Simulation summary

Compound, Space group, Case, lab value, Method, Theoretical band gap [eV]
Zr3Pd5, P4/mmm, -, -, HSE06, 0.00
ordered Ge₀.₂₅Si₀.₇₅, P-4m2, "(100)-oriented surface, 9.7 Å thick hydrogen-passivated film", -, HSE06, 1.59
KIn2ClBr2, I4/mmm, "(110) surface, 9.6 Å film", -, GGA-PBEsol, 1.86
Fe1 P1 Te1, P2₁/c, -, -, HSE06, 1.73
Bi1 In1 S3, Cm, -, "Bi1 In1 S3 (Pnma): band gap 1.3 eV (film, 500 nm, optical absorption)", HSE06+D3(BJ), 1.68
Cu1 Ni2 Sb1, -, "(110)-oriented film, thickness ≈ 10 Å", -, HSE06, 0.00
CrFe2Al, P4/mmm, "(110) surface, 3.9 Å film", -, PBEsol+DMFT, 0.00
Co8 Ir1, I4/mmm, "(001)-oriented surface, 5.3 Å slab", -, r²SCAN, 0.00
HfZrCl4, Pm, -, -, DD-PBE0, 1.30
Ru3 W1, I4/mmm, -, -, TM, 0.00
Ca1 Ge2 Pd1, Cmcm, -, -, r²SCAN, 0.00
F6 Pd1 Tl2, Fm-3m, -, -, HSE03, 3.45
LaAu2GaSi, P4/nmm, -, -, HSE06, 0.00
N3 Sc2 Y1, Pmmn, -, -, r2SCAN+SOC, 0.39
Co1 Hf1 Si2 Zr1, I-4m2, "(100)-oriented surface, 5.7 Å slab", -, HSE06, 0.00
Au1 I4 K1, P2₁/c, -, -, HSE06, 1.10
Rh5 W4 Zn1, P4/mmm, "(110)-oriented surface, 7.8 Å slab", -, HSE06, 0.00
Al1 B1 N1 P1, P3m1, "(11-20)-oriented surface, 6.3 Å slab", -, HSE06, 2.76
La1 Se5 Y4, R-3m, "(11-20)-oriented surface, 8.1 Å slab", -, r²SCAN, 0.00
CaGeO3 perovskite, Pnma, "(001) surface, 7.9 Å film", -, HSE06, 3.17
ordered SnS₀.₂Te₀.₈, R-3m, "(11-20)-oriented surface, 6.6 Å slab", -, HSE06, 0.47
As1 La1 Ni1 Rh1 Sn1, P4/nmm, "(100)-oriented surface, 6.4 Å slab", -, GGA-PBEsol, 0.00
Ir4 Pt5, I4/mmm, -, -, HSE06, 0.00
Sc2PtSn, P21/m, -, -, HSE06, 0.00
Mg4 Mn1 S1 Te4, I-4, "(100)-oriented surface, 19.7 Å slab", -, HISS, 2.15
Li8Te3SeO16, P2, -, -, GW (G₀W₀@r2SCAN), 4.87
Bi1 Cu1 S2, Fdd2, -, Bi1 Cu1 S2 (Pnma): band gap 1.65 eV (approximate value), HISS, 0.94
Nb1 Ti1 V1, P4/nmm, "(110)-oriented surface, 4.5 Å slab", -, GGA-PBEsol, 0.00
Al3 As3 Ga1 Sb1, P3m1, "(11-20)-oriented surface, 8.2 Å slab", -, HISS, 2.16
As2 Ba1 Ni1 Ti1, I-4m2, "(100)-oriented surface, 6.0 Å slab", -, HSE06, 0.00
Al1 Ru2 Sc3, P4/mmm, "(110)-oriented surface, 6.9 Å slab", -, HSE06, 0.00
Au2 Mn1 Sn6, Immm, "(001)-oriented surface, 21.4 Å slab", -, GGA-PBEsol, 0.00